First-principles data

formula	symmetry	system	method	volume [Å³/atom]	observed
HfN2Ti	C2/m	-	SevenNet-l3i5 (machine-learned potential)	10.8	-
C4Mo3NbTa4	Pm	-	r²SCAN	13.4	-
zinc blende AlSb	-	under 3 GPa pressure	PET-OMat-S (machine-learned potential)	28.6	AlSb (F-43m) at ambient pressure: volume 28.86 Å³/atom (diffraction)
MoSe8W3	Imm2	biaxially strained by +1% in the (001) plane	GFN1-xTB (tight binding)	19.4	-
CdNiTi	P-62m	-	r²SCAN	15.4	-
face-centered cubic Pd	-	-	r²SCAN	15.1	volume 14.75 Å³/atom (diffraction)
ZrCoBi	F-43m	-1.5% uniaxial strain along [110]	LDA	18.8	-
wurtzite GaP	P63mc	biaxially strained by +4.5% in the (11-20) plane	PBE+D3(BJ)	22.1	unstrained GaP (F-43m): volume 20.24 Å³/atom (diffraction)